Simulation summary

We ran r²SCAN+rVV10 on CaY2Te3 in P-3m1 and found that its volume per atom is 30 Å^3/atom.
We ran DFT (r2SCAN) on SnGeO₄ in Pmn2₁ and found that its volume per atom is 11 Å^3/atom.
We ran DFT (r2SCAN) on infinite-layer CuCaO₂ and found that its volume per atom is 12 Å^3/atom.
We ran GFN1-xTB (tight binding) on Ge₅Sn₃ in P4̄m2 and found that its volume per atom is 27 Å^3/atom.
We ran DFT (r2SCAN) on PtBaNa₂O₄ in I4̄m2 and found that its volume per atom is 15 Å^3/atom.
When Ga₄InN₂As₃ in R3m (at 6 GPa) is calculated with DFT (PBEsol), the volume per atom is 18 Å^3/atom.
We ran DFT (LDA) on GaIn₃Se₃S in Cm (+1% uniaxial strain along [001]) and found that its volume per atom is 26 Å^3/atom.
We ran DFT (r2SCAN) on Zn₃HgSeS₃ in Pmm2 and found that its volume per atom is 22 Å^3/atom.
When SrAl2Po4 in I422 is calculated with DFT (PBEsol), the volume per atom is 34 Å^3/atom.
When MoHfGe in Pnma (-0.5% biaxial strain in the (010) plane) is calculated with HISS, the volume per atom is 17 Å^3/atom.
We ran DFT (r2SCAN) on MgBa₂Se₂Cl₂ in I4/mmm and found that its volume per atom is 31 Å^3/atom.
When Cs4K2Rb2Se3S in Fmm2 is calculated with GAM, the volume per atom is 48 Å^3/atom.
When ZnRh₃ in P6₃/mmc is calculated with DFT (r2SCAN), the volume per atom is 14 Å^3/atom.
When ZrHfSe₂Te₂ in Cm (-1.5% biaxial strain in the (100) plane) is calculated with r²SCAN+D3(BJ), the volume per atom is 28 Å^3/atom.
We ran PET-MAD-S 1.6 (machine-learned potential) on PbSn₂Si in P3m1 (at 3 GPa) and found that its volume per atom is 31 Å^3/atom.
We ran hybrid DFT (HSE06) on SiGe₃O₈ in P4̄ (+1.2% biaxial strain in the (001) plane) and found that its volume per atom is 16 Å^3/atom.
When In₂Ni₃W in P4/mmm is calculated with SevenNet-0 (machine-learned potential) (remark: doubtful: it relaxed to a cell whose proportions differ from the given one's by over 8%), the volume per atom is 15 Å^3/atom.
Experimentally, NbLiO3 (R3c) has a volume of 10.62 Å³/atom (300 K, diffraction). We ran hybrid DFT (HSE06) on ferroelectric NbLiO₃ and found that its volume per atom is 11 Å^3/atom.
We ran r²SCAN+rVV10 on TaSn₂S₃Te₃ in P3m1 and found that its volume per atom is 26 Å^3/atom.
When AlGaCo₂ in P4/mmm is calculated with DFT (r2SCAN), the volume per atom is 11 Å^3/atom.
We ran PET-OMAD-S (machine-learned potential) on LiY₂Si₂ in P4/mbm and found that its volume per atom is 21 Å^3/atom.
We ran DFT (r2SCAN) on AlLiSe₂ in I4̄2d and found that its volume per atom is 23 Å^3/atom.
We ran hybrid DFT (HSE06) on IrCoHf₂La in Cmcm and found that its volume per atom is 21 Å^3/atom.
When Al₃ScN₄ in Pm (+1% biaxial strain in the (100) plane) is calculated with PET-OMat-S+D3(BJ) (machine-learned potential), the volume per atom is 11 Å^3/atom.